Computed values

Within r²SCAN+rVV10, π-SnSe [P213, no. 198] is found to have a volume per atom of 27.7 Å³ per atom. When SnSe (Fm-3m) is measured, the volume is 27.27 Å³/atom (diffraction).
Within r²SCAN, the (10-14) surface of Sr4Ti3GeO12 [R-3m] is found to have an E_surf of 1.26 J m-2.
Within G0W0 from r²SCAN (with r²SCAN's spin-orbit coupling added), Ga3AsSe3 [Cm, no. 8] is found to have a calculated G0W0+SOC direct band gap of 1.65 eV and a calculated energy difference between the lowest direct and fundamental quasiparticle gaps (G₀W₀ including spin–orbit coupling) of 0.02 eV.
Within r²SCAN+U+rVV10, Cu(NO3)2 [P21/c, no. 14] is found to have an E_exf per unit area of 12.3 meV/Å^2 and an exfoliation energy without dispersion correction of 2.5 meV/Å^2.
Within r²SCAN, cubic CsPbCl3 [Pm-3m] is found to have a bulk modulus K of 25 GPa. Measurements on it find a bulk modulus of 20.5 GPa (cubic perovskite, 323 K, adiabatic, from single-crystal constants, pulse ultrasonic elastic constants).
Within r²SCAN, GaTi4Si3Se4 [P-42m, no. 111] is found to have a volume per atom of 16.5 Å³ per atom.
Within the study of a defect in HSE06 (with r²SCAN's lattice and size correction), the hydrogen interstitial in BaNb2O4 [Pbcm, no. 57] is found to have a HSE06 formation energy of H_i⁺ at the VBM (H2 gas reference) of 1.68 eV.
Within r²SCAN+rVV10, La [C2/m, no. 12] (remark: the magnetic order is undecided) is found to have a net spin moment of 0.00 μB/atom.
Within r²SCAN, the (10-17) surface plane of Ca2AsI [R-3m, no. 166] is found to have an E_surf of 0.43 J m-2.
Ba3Pt2Bi7 [P2/m, no. 10] was studied in r²SCAN+rVV10, where its density equals 9.83 g/cm³, its signed distance to the hull of all other phases (positive above) equals 59 meV/atom, its cohesion energy equals 3.72 eV/atom and its total DOS at the Fermi energy equals 0.48 per eV per atom.
Within r²SCAN, Ni2GaSi3 [P-4m2, no. 115] is found to have a volume per atom of 13.3 Å³ per atom.
Within r²SCAN, Ir5HgSn6 [P-3m1, no. 164] is found to have a volume per atom of 20.5 Å³ per atom.
Within r²SCAN, Ca5Zn7Mo6O30 [P-1, no. 2] is found to have a formation energy from the elements of -2.25 eV/atom.
Within r²SCAN, Hf5Ti2N8 [C2/m, no. 12] is found to have a formation energy from the elements of -1.90 eV/atom.
MgNbIrZn [F-43m, no. 216] was studied in HSE06, where its calculated VBM–CBM gap equals 1.29 eV.
KSc3Te4 [P-3m1, no. 164] was studied in r²SCAN+rVV10, where its bulk modulus K equals 45 GPa.
Within RPBE, the (0001) surface of CoTe2 [P-3m1] is found to have a DFT-RPBE adsorption energy E_ads of C of 4.30 eV, a RPBE-calculated adsorption energy E_ads for CH3 of 1.20 eV and a DFT-RPBE adsorption energy of atomic carbon minus that of CH3 of 3.10 eV.
ZrAs [Fm-3m] was studied in r²SCAN, where its shear modulus equals 68 GPa and its Young's modulus (Y) equals 173 GPa.
K2NaSrCaY3Mn4O16 [P1, no. 1] was studied in r²SCAN (remark: the magnetic order is undecided), where its net spin moment equals 0.43 μB/atom.
Ag3(BF4)Te [P-43m, no. 215] was studied in r²SCAN+rVV10, where its volume per atom equals 17.8 Å³ per atom.
Within GGA-PBEsol, Rb4InHf3SbO12 [P3m1] is found to have a net spin moment of 0.00 μB/atom.
Hf2TiN [P63/mmc, no. 194] was studied in r²SCAN, where its density equals 10.77 g/cm³, its signed distance to the hull of all other phases (positive above) equals 141 meV/atom, its cohesion energy equals 6.53 eV/atom and its total DOS at the Fermi energy equals 0.77 per eV per atom.
The (111) surface of Mg2CrVN4 [P2/m] was studied in r²SCAN, where its E_surf equals 1.00 J m-2.
Within r²SCAN+U, AgMo3O10 [P-4m2, no. 115] is found to have a calculated smallest direct gap of 0.96 eV.
Within r²SCAN, Sr6ScAl(BO3)6 [R-3, no. 148] is found to have a formation energy from the elements of -3.14 eV/atom.
MgZnAl2GeTe3 [P21] was studied in a search for surface states (r²SCAN), where its semilocal-DFT surface bandgap equals 1.56 eV.
Within r²SCAN, Y5ON4 [I4/m, no. 87] is found to have a net spin moment of 0.00 μB/atom.
Ba11As4Se5 [C2, no. 5] was studied in HSE06, where its calculated VBM–CBM gap equals 1.81 eV.
CsCuPd3Se4 [P3m1] was studied in a fit to the RPA's screening (on r²SCAN's bands), where its screening parameter μ equals 1.13 Å⁻¹.
Within r²SCAN+rVV10, Ag5AlTe4 [P1, no. 1] is found to have a shear modulus of 10 GPa and a Young's modulus (Y) of 29 GPa.
Ho14Si3As13 [P-3m1, no. 164] was studied in r²SCAN, where its bulk modulus K equals 85 GPa.
NbRhSn [F-43m, no. 216] was studied in r²SCANh, where its volume per atom equals 19.4 Å³ per atom. When it is measured, the volume is 19.21 Å³/atom (diffraction).